Computed values

With rVV10, we obtain for orthorhombic C2H6Br5SeTa in Cmc21 a V/N of 20 Å³/atom.

With r²SCAN, we obtain for orthorhombic BaLa3Te4 in Cmmm a V/N of 36 Å³/atom.

Calculations on tetragonal Pd5PbAs in P4/mmm (-2.4% (001) biaxial strain) with PBEsol yield a V/N of 16 Å³/atom.

With PET-OMat-S (machine-learned potential), we obtain for tetragonal Mg4Sc2N in I4/mmm a V/N of 21 Å³/atom.

With r²SCAN+rVV10, we obtain for trigonal Pb3Hg3S4Te2 in P3m1 a V/N of 34 Å³/atom.

With HSE06, we obtain for Ta4Ru in I4/m a V/N of 17 Å³/atom.

Calculations on monoclinic C11H7N in P21 (at a pressure of 3 GPa) with r²SCAN+D3(BJ) yield a V/N of 8 Å³/atom. In the lab, C11H7N (P21) at ambient pressure shows a volume of 10.20 Å³/atom (100 K, diffraction).

Calculations on monoclinic Ti2Ta2Se7Te in Pm with r²SCAN+D3(BJ) yield a V/N of 23 Å³/atom.

Calculations on Sn2MgO3 in Pmn21 (-1% biaxial strain in the (001) plane) with PBEsol yield a V/N of 18 Å³/atom.

With PBEsol, we obtain for monoclinic Pb5SiC4 in Cm a V/N of 22 Å³/atom.

Calculations on Ti2TaC in P63/mmc with OFR2 yield a V/N of 14 Å³/atom.

Calculations on t-HfO2 with PBEsol yield a V/N of 11 Å³/atom. In the lab, HfO2 (P21/c) shows a volume of 11.53 Å³/atom (diffraction).

With PBEsol, we obtain for Pd4AuIn in C2/m a V/N of 16 Å³/atom.

Calculations on tetragonal Cd4SSeTe2 in I-42m with vdW-DF-C09 yield a V/N of 31 Å³/atom.

Calculations on hexagonal CoNi7 in P-6m2 with EAM (force field) yield a V/N of 11 Å³/atom.

Calculations on cubic Co in Fm-3m with r²SCAN yield a V/N of 11 Å³/atom. Measurements on it find a volume of 11.17 Å³/atom (diffraction).

Calculations on Mg2MoO5 in Cmcm (at 15 GPa) with PBEsol yield a V/N of 11 Å³/atom.

With AM05, we obtain for orthorhombic VRuCoPt in Pmmm a V/N of 13 Å³/atom.

With r²SCAN, we obtain for tetragonal Li2PbCrO4 in I-42m a V/N of 12 Å³/atom.

With SevenNet-0 (machine-learned potential), we obtain for orthorhombic Ti3Pd2NiGa2Al in Amm2 (remark: doubtful: it relaxed to a cell whose proportions differ from the given one's by over 8%) a V/N of 15 Å³/atom.

With PBEsol, we obtain for trigonal Zr3TiC2Ge2 in P3m1 a V/N of 15 Å³/atom.

Calculations on cubic Ba2IrPdO6 in Fm-3m with CHGNet 0.3.0 (machine-learned potential) yield a V/N of 15 Å³/atom.

With rMS-RPBEl, we obtain for orthorhombic Hf4C3O in Cmmm a V/N of 12 Å³/atom.

Calculations on tetragonal ordered PbS0.25Te0.75 in P4/mmm with PET-OMat-S (machine-learned potential) yield a V/N of 33 Å³/atom.